{"compound": "TiNb2Si2", "space_group": "P4/mbm", "method": "SCAN+rVV10", "near-Fermi-level density of states (DOS, window half-width ≈ 0.2 eV) [states/eV per atom]": 0.258}
{"compound": "Fe3Ge2", "space_group": "R-3m", "system": "uud spin arrangement", "method": "LDA", "near-Fermi-level density of states (DOS, window half-width ≈ 0.2 eV) [states/eV per atom]": 1.513, "spin polarization near the Fermi level [%]": 1.42, "maximum local spin moment [μ_B]": 1.487, "ΔE vs. the FM-start solution [meV per Fe atom]": 163.9}
{"compound": "La2Co4InGa3", "space_group": "P-4m2", "system": "+1% uniaxial strain along [001], other dimensions held", "method": "PBEsol", "near-Fermi-level density of states (DOS, window half-width ≈ 0.2 eV) [states/eV per atom]": 0.643, "energy difference ΔE with respect to the unstrained lattice [meV/atom]": 0.733, "uniaxial stress σ (positive in tension) [GPa]": 1.638}
{"compound": "CrGa2Bi2", "space_group": "Ibam", "method": "PBEsol", "near-Fermi-level density of states (DOS, window half-width ≈ 0.2 eV) [states/eV per atom]": 0.259, "spin polarization near the Fermi level [%]": -8.91, "maximum local spin moment [μ_B]": 2.016}
{"compound": "SrYMg4Co2", "space_group": "Amm2", "method": "HSE06", "remark": "doubtful: a missing or small moment may come from starting with too little spin, or none", "near-Fermi-level density of states (DOS, window half-width ≈ 0.2 eV) [states/eV per atom]": 0.597}
{"compound": "HfMgTi2Sb2", "space_group": "I4mm", "system": "in the HfMgTi2Bi2 lattice", "method": "mTASK", "remark": "doubtful: the average over energy may be far from the value at the Fermi level itself, and can even change the other way", "near-Fermi-level density of states (DOS, window half-width ≈ 0.2 eV) [states/eV per atom]": 0.661}
{"compound": "LuCdSn2", "space_group": "P4/nmm", "method": "HSE06", "near-Fermi-level density of states (DOS, window half-width ≈ 0.2 eV) [states/eV per atom]": 0.401}
{"compound": "Mg2Pd6B", "space_group": "Fm-3m", "method": "WC", "near-Fermi-level density of states (DOS, window half-width ≈ 0.2 eV) [states/eV per atom]": 0.380}
{"compound": "Hf2Ir2Co2GaAl", "space_group": "P-4m2", "system": "-2.4% (001) biaxial strain", "method": "TM", "near-Fermi-level density of states (DOS, window half-width ≈ 0.2 eV) [states/eV per atom]": 0.287, "spin polarization near the Fermi level [%]": 93.89, "maximum local spin moment [μ_B]": 1.052}
{"compound": "MnNiCu5", "space_group": "Cm", "method": "PBEsol", "remark": "not the ground state", "near-Fermi-level density of states (DOS, window half-width ≈ 0.2 eV) [states/eV per atom]": 0.597, "spin polarization near the Fermi level [%]": -26.65, "maximum local spin moment [μ_B]": 3.258}
{"compound": "SrMoS3", "space_group": "Pm-3m", "system": "at 4.5 GPa", "method": "r2SCAN+SOC", "near-Fermi-level density of states (DOS, window half-width ≈ 0.2 eV) [states/eV per atom]": 0.469}
{"compound": "TaNi2B4", "space_group": "Immm", "system": "at 3 GPa", "method": "PBEsol", "near-Fermi-level density of states (DOS, window half-width ≈ 0.2 eV) [states/eV per atom]": 0.388}
{"compound": "V2WMo2", "space_group": "R-3m", "method": "HSE06", "near-Fermi-level density of states (DOS, window half-width ≈ 0.2 eV) [states/eV per atom]": 0.452}
{"compound": "NiNb4", "space_group": "C2/m", "method": "PBEsol", "near-Fermi-level density of states (DOS, window half-width ≈ 0.2 eV) [states/eV per atom]": 0.939}
{"compound": "Gd2BiO2", "space_group": "I4/mmm", "system": "+2% (001) biaxial strain", "method": "rev-vdW-DF2+U", "near-Fermi-level density of states (DOS, window half-width ≈ 0.2 eV) [states/eV per atom]": 0.134, "spin polarization near the Fermi level [%]": -0.98, "maximum local spin moment [μ_B]": 6.851}
{"compound": "MgHfRh4Zn2", "space_group": "P4/mmm", "method": "PBEsol", "near-Fermi-level density of states (DOS, window half-width ≈ 0.2 eV) [states/eV per atom]": 0.351}
{"compound": "Hf2CrMn", "space_group": "Fm-3m", "method": "HSE06", "near-Fermi-level density of states (DOS, window half-width ≈ 0.2 eV) [states/eV per atom]": 0.200, "spin polarization near the Fermi level [%]": -62.42, "Voigt–Reuss–Hill shear modulus [GPa]": 81.58, "aggregate Young's modulus Y (VRH) [GPa]": 203.5, "C11 [GPa]": 259.5, "C12 [GPa]": 71.41}
{"compound": "YRu3B2", "space_group": "P6/mmm", "system": "in the URu3B2 lattice", "method": "HSE06", "near-Fermi-level density of states (DOS, window half-width ≈ 0.2 eV) [states/eV per atom]": 0.496}
{"compound": "Y3PtZn2", "space_group": "P-3m1", "method": "LAK", "near-Fermi-level density of states (DOS, window half-width ≈ 0.2 eV) [states/eV per atom]": 0.539}
{"compound": "Ni2CuSn", "space_group": "Amm2", "method": "r²SCAN", "near-Fermi-level density of states (DOS, window half-width ≈ 0.2 eV) [states/eV per atom]": 0.596}
{"compound": "ZrTaAl", "space_group": "P6_3/mmc", "method": "HSE06", "near-Fermi-level density of states (DOS, window half-width ≈ 0.2 eV) [states/eV per atom]": 0.236}
{"compound": "Zr3GaN", "space_group": "Cmcm", "system": "uniaxial [001] strain of +2%, laterally clamped", "method": "PBEsol", "near-Fermi-level density of states (DOS, window half-width ≈ 0.2 eV) [states/eV per atom]": 0.598, "energy difference ΔE with respect to the unstrained lattice [meV/atom]": 5.493, "uniaxial stress σ (positive in tension) [GPa]": 5.282}
{"compound": "MnNi6Al", "space_group": "P4/mmm", "method": "PBEsol", "near-Fermi-level density of states (DOS, window half-width ≈ 0.2 eV) [states/eV per atom]": 0.954, "spin polarization near the Fermi level [%]": -14.84, "maximum local spin moment [μ_B]": 3.025}
{"compound": "Ta2MoGe2Si4", "space_group": "C2", "method": "r²SCAN", "near-Fermi-level density of states (DOS, window half-width ≈ 0.2 eV) [states/eV per atom]": 0.288}
{"compound": "CrAu5", "space_group": "Cmmm", "system": "uniaxial [010] strain of -3.6%", "method": "r²SCAN", "near-Fermi-level density of states (DOS, window half-width ≈ 0.2 eV) [states/eV per atom]": 0.306, "spin polarization near the Fermi level [%]": -5.85, "maximum local spin moment [μ_B]": 3.894}
{"compound": "CaRhCl6", "space_group": "R-3", "method": "optPBE-vdW", "near-Fermi-level density of states (DOS, window half-width ≈ 0.2 eV) [states/eV per atom]": 0.828}
{"compound": "PbGeSi", "space_group": "P-3m1", "method": "HSE06", "near-Fermi-level density of states (DOS, window half-width ≈ 0.2 eV) [states/eV per atom]": 0.364}
{"compound": "PtAu", "space_group": "R-3m", "method": "LDA", "near-Fermi-level density of states (DOS, window half-width ≈ 0.2 eV) [states/eV per atom]": 0.600, "average vF [10⁵ m/s]": 6.432}
{"compound": "Ta2W3", "space_group": "R-3m", "system": "uniaxial [0001] strain of -1.5%", "method": "r2SCAN-L", "near-Fermi-level density of states (DOS, window half-width ≈ 0.2 eV) [states/eV per atom]": 0.554, "energy difference ΔE with respect to the unstrained lattice [meV/atom]": 2.951, "uniaxial stress σ (positive in tension) [GPa]": -3.922}
{"compound": "Au5Al", "space_group": "P4/mmm", "system": "+0.8% biaxial strain in the (001) plane", "method": "HSE06", "remark": "doubtful: it relaxed to a cell whose proportions differ from the given one's by over 8%", "near-Fermi-level density of states (DOS, window half-width ≈ 0.2 eV) [states/eV per atom]": 0.235, "energy difference ΔE with respect to the unstrained lattice [meV/atom]": 0.423, "mean in-plane normal stress in the tension-positive convention [GPa]": 0.689}
{"compound": "Ru6PtNi2", "space_group": "P-3m1", "system": "at 3 GPa", "method": "HSE06", "near-Fermi-level density of states (DOS, window half-width ≈ 0.2 eV) [states/eV per atom]": 0.848}
{"compound": "CsCl-type NpAs", "space_group": "Pm-3m", "expt.": "NpAs (Fm-3m): ordered moment = 2.5 μB (for Np)", "method": "PBEsol", "near-Fermi-level density of states (DOS, window half-width ≈ 0.2 eV) [states/eV per atom]": 2.245, "average vF [10⁵ m/s]": 1.351, "spin polarization near the Fermi level [%]": 90.57, "Voigt–Reuss–Hill shear modulus [GPa]": 31.03, "aggregate Young's modulus Y (VRH) [GPa]": 85.04, "maximum local spin moment [μ_B]": 3.747}